Computed values

LDA gives CuAlTe2 in P3m1, trigonal (-1% (0001) biaxial strain) a volume of 25.8 Å³/atom.

GGA-PBE gives Ba2SrTi3O9 in Pmm2 (+1% uniaxial strain along [100]) a volume of 13.1 Å³/atom.

GGA-PBEsol gives BaCaTi2O6 in P4/mmm, tetragonal a volume of 12.0 Å³/atom.

GGA-PBE predicts that InGa3O6 in Cm (+1.6% uniaxial strain along [001]) has a volume of 12.0 Å³/atom.

PET-MAD-S 1.6+D3(BJ) (machine-learned potential) predicts that ordered GaSe0.875S0.125 in P3m1, trigonal has a volume of 24.0 Å³/atom.

GGA-PBE predicts that LiAg2 in P-62m, hexagonal (uniaxial strain ε = -3.6% along [1-100]) has a volume of 16.5 Å³/atom.

GGA-PBEsol gives LaIn6 in P4/nbm, tetragonal a volume of 26.4 Å³/atom.

GGA-PBEsol predicts that Mn2IrCo in C2/m, monoclinic (external pressure of 7.5 GPa) (remark: not the ground state) has a volume of 11.1 Å³/atom.

PET-OMat-S (machine-learned potential) gives TiMoN2 in P-6, hexagonal a volume of 10.6 Å³/atom.

PET-OMat-S (machine-learned potential) predicts that InGaNAs in Pmm2, orthorhombic (-1% (100) biaxial strain) has a volume of 19.3 Å³/atom.

GGA-PBE predicts that PbSbAsO6 in P312, trigonal has a volume of 14.2 Å³/atom.

PET-OMat-S (machine-learned potential) predicts that wurtzite ZnSe in P63mc, hexagonal has a volume of 23.6 Å³/atom. In the lab, it shows a volume of 22.39 Å³/atom (diffraction).

PET-OMAD-S (machine-learned potential) gives B2 AlCo in Pm-3m a volume of 11.2 Å³/atom.

RPBE gives Ga3AsSb2 in Imm2, orthorhombic a volume of 29.4 Å³/atom.

PET-OMat-S (machine-learned potential) gives ordered Ga0.2Al0.8As in R3m, rhombohedral (-0.5% (11-20) biaxial strain) a volume of 23.4 Å³/atom.

GGA-PBE gives In3GaAlSb5 in P1, triclinic (P1 ordering, 40% unlike pairs) a volume of 33.9 Å³/atom.